First-principles data

compound	space group	case	functional	result	observed
Ta₂NbN₃	P6̄m2, no. 187	-	r²SCAN	density of electronic states g(E) within roughly 0.4 eV on either side of the Fermi level 0.061 states/eV per atom	-
FeCoPdNi	Pmmm, no. 47	-	GGA-PBE	density of electronic states g(E) within roughly 0.2 eV on either side of the Fermi level 0.697 states/eV per atom; degree of spin polarisation around EF -55.80 %; maximum site-projected spin moment 2.846 Bohr magnetons	-
delta-AuSn	-	-1.5% equibiaxial strain in (112̄0)	GGA-PBEsol	density of electronic states g(E) within roughly 0.2 eV on either side of the Fermi level 0.328 states/eV per atom; avg. Fermi velocity vF 11.34 10⁵ m/s; strain energy per atom 4.197 meV atom⁻¹; average in-plane stress (σxx + σyy)/2 (tensile > 0) -2.057 GPa	-
theta-Al₂O₃	-	-0.5% [010] uniaxial strain	GGA-PBE	a-axis length 11.96 Å; unit-cell parameter b 2.926 Å; cell length c 5.670 Å; D_calc 3.517 g/cm³; mean nearest-neighbour distance 1.801 Å; shortest Al–X distance (X in the first shell) 1.768 Å	Al2O3 (C2/m): a = 11.854, b = 2.904, c = 5.622 Å (neutron powder diffraction, on the paper's own axes); unstrained Al2O3 (θ, C2/m): density = 3.56 g/cm³ (293 K)
half-Heusler TiCoAs	F4̄3m, no. 216	shear strain of +1.5% between the [001] and [110] directions	GGA-PBEsol	strain energy per atom 0.995 meV atom⁻¹; stress in shear 1.511 GPa	-
Ti₄GeSi	P6̄m2, no. 187	-	GGA-PBE	formation energy -0.60 eV atom⁻¹	-
Fe₃CdSn	R3m, no. 160	-0.75% equibiaxial strain in (0001)	GGA-PBE	a-axis length 5.257 Å; cell length c 19.98 Å; D_calc 8.303 g/cm³; mean nearest-neighbour distance 2.574 Å; shortest Sn–X distance (X in the first shell) 2.644 Å; maximum distance from Sn to its first-shell neighbors 3.037 Å	-
LiCaP	P6̄2m, no. 189	-1% equibiaxial strain in (0001)	LDA	effective mass of electrons 0.34 m₀	-
ilmenite-type CoTiO₃	-	+3% equibiaxial strain in (101̄0)	r²SCAN	net magnetic moment μ 0.60 μB/atom	-
MnS	Cmc2₁, no. 36	-	GGA-PBEsol	calculated electronic band gap 1.13 eV	-
ZnGePAs	R3m	+2% biaxial strain in the (0001) plane	PET-OMAD-S (machine-learned potential)	volume 21.8 Å³/atom	-
cubic SrTiO3	Pm-3m	-	SevenNet-l3i5 (machine-learned potential)	volume 12.3 Å³/atom	volume = 11.85 Å³/atom (diffraction)